First-principles data

DFT (LDA) run on Be3Zn3SeTe5 in P3m1 finished: calculated band gap = 0.9 eV
DD-RSH-CAM run on tetragonal Li4OBr2 in I4/mmm, No. 139, +0.75% uniaxial strain along [110] finished: calculated smallest direct gap = 7.832 eV
hybrid DFT (HSE06) run on cubic InAuYLi in F-43m, No. 216, on the lattice of LiYAuAl finished: calculated band gap = 0.4 eV
hybrid DFT (HSE06) run on TiAu5 in Cmmm finished: density of states within about 0.2 eV of the Fermi level = 0.327 states/eV per atom, spin polarisation near the Fermi level = 5.02 %, largest spin moment on one atom = 0.976 μB
rev-vdW-DF2 run on tetragonal AlB4N5 in I-4, No. 82 finished: calculated smallest direct gap = 4.731 eV
PET-MAD-S 1.6 (machine-learned potential) run on tetragonal CdMgSi2As4 in I-4, No. 82, -2.4% uniaxial strain along [110] finished: energy relative to the unstrained cell = 3.571 meV/atom, uniaxial stress, positive in tension = -2.051 GPa
r2SCAN+SOC run on L12 Pt3Ag in Pm-3m finished: formation energy = 0.0 eV per atom
DFT (r2SCAN) run on CsLaS2 in P63/mmc finished: elastic constant C33 = 66.51 GPa, elastic constant C44 = 19.02 GPa, Poisson's ratio (Hill average) = 0.270, longitudinal speed of sound in a polycrystal = 3.977 km/s, transverse speed of sound in a polycrystal = 2.232 km/s, elastic Debye temperature = 231.0 K
DFT-PBEsol run on YZrIr2Al in I-4m2 (remark: without LO-TO splitting) finished: highest zone-center phonon = 340 cm⁻¹
DFT-PBEsol run on trigonal In2Pd2MgBa in P-3m1, No. 164 (remark: without LO-TO splitting) finished: highest zone-center phonon = 214 cm⁻¹
DFT (r2SCAN) run on rhombohedral ZnCuNiLa in R3m, No. 160 finished: formation energy = -0.3 eV per atom
DFT-PBEsol run on monoclinic GaCsSe2 in C2/c, No. 15 finished: volume = 33 Å³ per atom
PET-OMat-S+D3(BJ) (machine-learned potential) run on monoclinic InYS3 in Cm, No. 8 finished: volume = 25 Å³ per atom
DFT-PBEsol run on rhombohedral AlKC2O6 in R-3, No. 148 finished: shear modulus (Hill average) = 37.44 GPa, Young's modulus (Hill average) = 94.19 GPa, elastic constant C11 = 195.0 GPa, elastic constant C12 = 36.79 GPa, elastic constant C13 = 37.75 GPa
DFT (r2SCAN) run on tetragonal AlGa2AsSb2 in I-4m2, No. 119, -3% uniaxial strain along [110], other dimensions held finished: lowest optical phonon at the zone centre (negative if imaginary) = 63.28 cm⁻¹
DFT (r2SCAN) run on hexagonal barium selenide in P63/mmc, No. 194 finished: volume = 36 Å³ per atom; vs measured: BaSe (Fm-3m): volume 35.94 Å³/atom (diffraction)
HISS run on cubic GaAuPdHf in F-43m, No. 216 finished: density of states within about 0.2 eV of the Fermi level = 0.279 states/eV per atom, mean Fermi velocity = 8.320 10⁵ m/s
DFT-PBEsol run on hexagonal CuAgLa2Si2 in P-6m2, No. 187 (remark: without LO-TO splitting) finished: highest zone-center phonon = 301 cm⁻¹
DD-RSH-CAM run on trigonal silver aluminum diselenide in P3m1, No. 156, +1.5% uniaxial strain along [1-100] finished: calculated band gap = 1.9 eV; vs measured: unstrained AgAlSe2 (I-42d): band gap 2.7 eV (powder, diffuse reflectance)
DFT-PBEsol run on cubic FeMnV2 in Fm-3m, No. 225 finished: formation energy = -0.2 eV per atom
Stillinger-Weber (force field) run on rhombohedral ordered ZnS0.5Te0.5 in R3m, No. 160, +3% biaxial strain in the (10-10) plane, other dimensions held finished: energy relative to the unstrained cell = 25.61 meV/atom, mean in-plane stress, positive in tension = 5.200 GPa
MACE-MPA-0 (machine-learned potential) run on monoclinic SnAu in P21/m, No. 11 finished: formation energy = -0.2 eV per atom; vs measured: SnAu (P63/mmc): formation enthalpy -30.8 kJ/mol (solution calorimetry)
PET-OMat-S (machine-learned potential) run on tetragonal ordered Ta0.6Nb0.4 in I4/mmm, No. 139 finished: bulk modulus = 179 GPa
hybrid DFT (HSE06) run on orthorhombic WV3Si2 in Fmm2, No. 42 finished: lowest optical phonon at the zone centre (negative if imaginary) = 130.3 cm⁻¹